AlGaMg6 [Amm2] | OFR2 | calculated E_gap 0.00 eV
ZnMg5 [P-6m2] | mBEEF | volume per atom 20.9 Å³/atom
B3As2Sb [I-4m2], biaxial ε∥ = -1%, (001) plane | WC | energy difference ΔE with respect to the unstrained lattice 2.729 meV atom⁻¹ | mean in-plane normal stress in the tension-positive convention -2.817 GPa
AlLu [Pm-3m] | DFT (r2SCAN) | volume per atom 21.3 Å³/atom
PdLa2Si [Amm2] | SevenNet-0 (machine-learned potential) | ΔHf -0.79 eV atom⁻¹
Mo8Ta [I4/mmm] | hybrid DFT (HSE06) (remark: without LO-TO splitting) | ω_max(Γ) 296 cm-1
RbCsSF6 [P3m1] | DFT (PBEsol) (remark: without LO-TO splitting) | ω_max(Γ) 576 cm-1
Sn4GeTe5 [R-3m] | MACE-MPA-0 (machine-learned potential) | compression modulus 39 GPa; vs lab value: Sn0.8Ge0.2Te (alloy, Fm-3m): bulk modulus = 36.89 GPa (diamond-anvil synchrotron X-ray diffraction at room temperature)
Pb2SiGe3 [Cm] | DFT (r2SCAN) | shortest Ge–X distance (X in the first shell) 2.403 Å | longest Ge–X distance (X = first-shell neighbor) 2.745 Å
Sc2GaN3 [P-3m1], -1% biaxial strain in the (0001) plane | DFT (PBEsol) | volume per atom 10.4 Å³/atom
Sc2Y2CAs2 [I4/mmm] | DFT (r2SCAN) (remark: doubtful) | phonon-induced electrical resistivity parallel to the basal plane at room temperature 117.6 μΩ-cm | c-axis ρe-ph at room temperature 168.4 μΩ-cm | dimensionless electron–phonon coupling λel-ph 0.937 | electronic mean free path ℓ at room temperature 1.419 nm
Al2MgBaSi [Imm2] | DFT (PBEsol) | ΔHf -0.28 eV atom⁻¹
arsenic trifluoride [Pna2_1], at 1.5 gigapascals | rVV10 (remark: without LO-TO splitting) | ω_max(Γ) 642 cm-1
Be3MgSeTe3 [R3m], -2.4% uniaxial strain along [0001], other dimensions held | PET-OMat-S (machine-learned potential) | energy difference ΔE with respect to the unstrained lattice 5.363 meV atom⁻¹ | uniaxial tensile stress (negative in compression) -2.997 GPa
Zn3Zr2Si [Pmm2] | DFT (r2SCAN) | volume per atom 16.6 Å³/atom
AlNiSb [F-43m] | DFT (r2SCAN) | ΔHf -0.36 eV atom⁻¹
B3GaN4 [P3m1] | SevenNet-0 (machine-learned potential) | ΔHf -0.73 eV atom⁻¹
Nowotny–Juza MgLiAs | DFT-LDA | calculated E_gap 1.25 eV
tin ditelluride [Fdd2], lattice fixed to that of GeTe2 | DFT (r2SCAN) | calculated E_gap 0.64 eV
Al2GaPd2 [P-3m1] | DFT (r2SCAN) | volume per atom 16.0 Å³/atom
LaRh3Ga2 [P6/mmm] | PET-OMAD-S (machine-learned potential) | ΔHf -0.80 eV atom⁻¹
Ga5InSb3As3 [P3m1] | DFT (PBEsol) | compression modulus 56 GPa
Cd4Zn2SeTe5 [P3m1], (0001) in-plane biaxial strain of +3%, no out-of-plane cell relaxation | BEEF-vdW | energy difference ΔE with respect to the unstrained lattice 13.17 meV atom⁻¹ | mean in-plane normal stress in the tension-positive convention 2.124 GPa
Ni2CoFe [P4/mmm], biaxial ε∥ = +2%, (001) plane | HISS (remark: doubtful: it relaxed to a cell whose proportions differ from the given one's by over 8%) | D(E) averaged from about 0.2 eV below to about 0.2 eV above EF 0.340 states/eV per atom | spin polarisation near the Fermi level -39.60 % | largest local spin magnetic moment μ_spin 3.604 μB | energy difference ΔE with respect to the unstrained lattice 68.86 meV atom⁻¹ | mean in-plane normal stress in the tension-positive convention 0.829 GPa